Calculated properties

HfSnS4 (C2/m), two-dimensional (2D) nanosheet, 1 monolayer by DFT-LDA => calculated band gap 0.2 eV
Ta2CN (P4/mmm) by DFT (PBEsol) => calculated band gap 0.0 eV
perovskite BaZrS3, (100) surface, t_film = 3.5 Å by HSE06@PBE => calculated band gap 1.9 eV [observed: bulk BaZrS3 (distorted perovskite, Pnma): band gap = 1.81 eV (ceramic, 300 K, photoluminescence)]
hcp Ir, (10-10) surface, t_film = 11.8 Å by WC => calculated band gap 0.0 eV [observed: bulk Ir (phase not stated): band gap = 0 eV (metallic, no gap)]
LaNiPt4 (Cmmm) by DFT (PBEsol) => calculated band gap 0.0 eV
ordered Ga0.2Al0.8As (Imm2), (010) surface, t_film = 10.1 Å by rSCAN => calculated band gap 1.1 eV
InGaO3 (R-3), (0001) surface, t_film = 14.1 Å by DFT (PBEsol) => calculated band gap 1.8 eV [observed: bulk InGaO3 (β-Ga2O3 type, C2/m): band gap = 3.3 eV (approximate)]
NaCl-type YAs, (001) surface, t_film = 17.5 Å by DFT-LDA => calculated band gap 0.0 eV